DFT results

1. MgY5Sc4 (space group P4/mmm), (110) surface plane, film thickness 7.3 Å: PBEsol surface energy γ 1.12 J/m²
2. K3Na2I5 (space group Immm), (010) surface plane, film thickness 6.8 Å: GAM computed Eg (direct) 3.688 eV
3. KCdBiCl6 (space group P312), (11-20) surface plane, film thickness 13.8 Å: vdW-DF3-opt1 EA 3.87 eV
4. CaY2Ag6 (space group P6/mmm), (10-10) surface, 21.0 Å film: LDA work function 3.72 eV
5. Ta3WMn2, (101) film, about 12 Å thick ({310} on the underlying cubic axes), with Co for the outermost Mn: PBEsol average DOS within approximately ±0.2 eV of the Fermi level 0.852 states/eV per atom
6. Rb2MgCl2Br2 (space group I4/mmm), (100) surface plane, film thickness 5.0 Å: r2SCAN VBM depth below vacuum 6.24 eV
7. SnGe3Se8 (space group C2), neutral germanium vacancy (VGe) (site 1 of 2), calculated in a cell of 36 atoms: HSE06 average outward relaxation of the first-neighbor shell around the defect -0.599 Å, greatest distance moved by any host atom 2.238 Å
8. TaPt2Si3, slab cut parallel to the (010) plane, roughly 9 angstroms thick, using the ordered phase's crystallographic axes, outermost tantalum atoms replaced by titanium: LDA work function 3.92 eV
9. PdNiF2 (space group R-3m), (11-20) surface plane, film thickness 4.3 Å: PBEsol work function 4.42 eV
10. BaSrBi2Cu2S6 (space group Amm2): PBEsol photon energy at which the absorption coefficient reaches 10 μm⁻¹ 1.988 eV, reflectivity at 589 nm 35.21 %, refractive index at 589 nm 3.831, extinction coefficient at 589 nm 0.560, refractive index at 193 nm 1.457, extinction coefficient at 193 nm 2.006
11. YCo2In (space group Pmma), (001) surface plane, film thickness 21.2 Å: HSE06 computed band gap Eg 0.00 eV
12. MoTaAs3 (space group C2/m): r2SCAN ρ 9.038 g/cm^3, mean nearest-neighbour distance 2.526 Å, a-axis lattice constant 13.88 Å, b lattice parameter 3.312 Å, c lattice constant 10.01 Å, interaxial angle β in the conventional cell 126.8 degrees
13. SnGeSi4 (space group P3m1), phosphorus incorporated on the silicon sublattice (PSi) (site 6 of 8), P doping level: 12.5%: PBEsol+SOC computed HOMO-LUMO energy gap ΔEHL 0.000 eV
14. CaMg4Pd2 (space group P42/mnm), tin incorporated on the magnesium sublattice (SnMg), 1/16 substitution: PBEsol average DOS within approximately ±0.4 eV of the Fermi level 0.409 states/eV per atom
15. tetragonal bismuthyl bromide, two-dimensional crystal, layer number N = 1: mTASK VBM depth below vacuum 7.67 eV; vs observed: BiOBr (P4/nmm): ionisation energy 5.94 eV (as-prepared powder, UPS)
16. Mn3Fe8Si5 (space group Pm-3m), neutral silicon-on-iron antisite defect (SiFe), 32-atom cell, μi = μi(pure element): r²SCAN+rVV10 (remark: doubtful) defect formation enthalpy ΔHf 1.20 eV
17. Mg4Co (space group C2/c), (001) surface plane, film thickness 3.9 Å: PBEsol average DOS within approximately ±0.2 eV of the Fermi level 0.803 states/eV per atom, spin polarization near EF -20.14 %, largest on-site spin moment 1.061 μ_B
18. Mg4Pt2InAl (space group P-6m2): HSE06 average DOS within approximately ±0.2 eV of the Fermi level 0.284 states/eV per atom
19. beta-BeH2O2, arsenic incorporated on the oxygen sublattice (AsO) (site 2 of 2), 1/16 substitution: MS-B86bl (remark: doubtful) computed largest energy gap near the Fermi level 2.309 eV
20. Ba2PtPd (space group P21/m), (010) surface plane, film thickness 6.9 Å: LDA computed band gap Eg 0.00 eV
21. Sr5InGa5 (space group P-6m2), neutral helium in an interstitial position (He_i), calculated in a cell of 33 atoms: vdW-DF2 average DOS within approximately ±0.4 eV of the Fermi level 0.534 states/eV per atom
22. PdIn (space group Pm-3m): r2SCAN a-axis lattice constant 3.267 Å; vs observed: a = 3.22 Å (CsCl type)
23. Cr4VTe8 (space group P-3m1), Br substituting for Te (4-fold site), 1 in 16: r2SCAN (remark: doubtful: it includes the strain energy of another functional's geometry) substitutional energy -0.74 eV
24. Sn2HfF8, two-dimensional crystal: HISS computed largest energy gap near the Fermi level 6.317 eV, computed HOMO-LUMO energy gap ΔEHL 6.317 eV
25. Ba4SbI5 (space group C2/m): PBEsol directional harmonic mean hole mass ⟨1/mh*⟩⁻¹ 0.617 m_e, Hill shear modulus 5.23 GPa, VRH-averaged elastic modulus E 12.97 GPa, VRH Poisson's ratio 0.241, longitudinal wave velocity of the polycrystalline aggregate 1.852 km/s
26. Sc2PdSi2 (space group P4/mbm), (100) surface plane, film thickness 12.6 Å: r2SCAN computed band gap Eg 0.00 eV
27. SrGd2O4 (space group Fd-3m): PBEsol largest on-site spin moment 6.853 μ_B; vs observed: SrGd2O4 (Pnma): ordered moment 6.8 μB (for Gd, 1.6 K, powder neutron diffraction)
28. Ba3SrPo4 (space group Pm-3m): HSE06 elastic Debye temperature θD 152.1 K
29. PdNiAuIn2 (space group P3m1), neutral Pd-on-In antisite (next to 3 Au and 6 Pd), 30-atom cell, from the pure elements: PET-OMat-S (machine-learned potential) defect formation enthalpy ΔHf 0.80 eV
30. hafnon (hafnium orthosilicate): M11 computed largest energy gap near the Fermi level 13.04 eV, computed HOMO-LUMO energy gap ΔEHL 13.04 eV; vs observed: HfSiO4 (amorphous): band gap 6.0 eV
31. BaLa3, slab cut parallel to the (11-20) plane, roughly 11 Å in thickness, outermost Ba sites occupied by Eu: PBEsol work function 2.84 eV
32. Cu4Zn4Al (space group I4/mmm): r2SCAN a-axis lattice constant 7.828 Å, c lattice constant 3.762 Å